At the DFT (r2SCAN) level, Nb3 Re1 Zr2 [R-3m] shows a volume of 19 Å³ per atom.
At the hybrid DFT (HSE06) level, As3 In5 Se3 [Cm] shows a volume of 30 Å³ per atom.
At the DFT (LDA) level, In1 N1 Zr2 [P63/mmc] shows a volume of 17 Å³ per atom.
According to r2SCAN+rVV10, Pt3 Sc2 Ti1 [Immm] has a volume of 17 Å³ per atom.
According to r2SCAN+rVV10, Na1 S2 Tm1 [R-3m] has a volume of 22 Å³ per atom. Experimentally, it has a volume of 21.88 Å³/atom (293 K, diffraction).
According to r2SCAN+U, Gd2Mo4O15 [P21/c] has a volume of 16 Å³ per atom. Experimentally, Gd2Mo4O15 (P-1) has a volume of 15.09 Å³/atom (296 K, diffraction).
According to r2SCAN+U, Cd7 Cu16 Ga1 O32 [C2] (no spin) has a volume of 10 Å³ per atom.
At the DFT (r2SCAN) level, Ga2 Ni5 Zn1 [Cmmm] shows a volume of 11 Å³ per atom.
At the DFT (r2SCAN) level, Al8 Ir2 V1 [C2/m] shows a volume of 14 Å³ per atom.
At the DFT (r2SCAN) level, K3SiS3 [C2/m] shows a volume of 27 Å³ per atom.
At the DFT (r2SCAN) level, Cu16 Ni47 Y1 [I4/mmm] shows a volume of 11 Å³ per atom.
According to r2SCAN+rVV10, Ge5 Sb1 Te7 [Cm] has a volume of 28 Å³ per atom.
At the DFT (r2SCAN) level, Ti15Mo [P-6m2] shows a volume of 17 Å³ per atom.
At the r2SCAN+rVV10 level, Pd1 Se2 [Pa-3] shows a volume of 20 Å³ per atom. In the lab, Pd1 Se2 (Pbca) shows a volume of 21.20 Å³/atom (diffraction).
According to r2SCAN+rVV10, Ba3 S8 V2 [R-3m] has a volume of 26 Å³ per atom.
According to r2SCAN+rVV10, NdSeCl [P21/c] has a volume of 29 Å³ per atom.
At the DFT (r2SCAN) level, In3 Ir1 Ni5 Sn3 [Pmm2] shows a volume of 18 Å³ per atom.
At the DFT (r2SCAN) level, Fe2 Hf3 Si3 [Cmcm] shows a volume of 15 Å³ per atom.
According to DFT (r2SCAN), Ag2 Ca1 Cd9 [I41/amd] has a volume of 22 Å³ per atom.
According to DFT (r2SCAN), Al1 As1 Sr1 [Pnma] has a volume of 26 Å³ per atom.
According to r2SCAN+rVV10, Zn4O(AsO4)2 [P21/c] has a volume of 12 Å³ per atom. Experiment gives Zn4O(AsO4)2 (P21/c) a volume of 11.88 Å³/atom (diffraction).
At the DFT (r2SCAN) level, Hf1 O32 Sn16 Ti7 [I222] shows a volume of 16 Å³ per atom.
At the DFT (r2SCAN) level, C5 Nb1 Zr4 [C2/m] shows a volume of 13 Å³ per atom.
According to DFT (r2SCAN), Cu3 Mg1 Sc2 [P-3m1] has a volume of 16 Å³ per atom.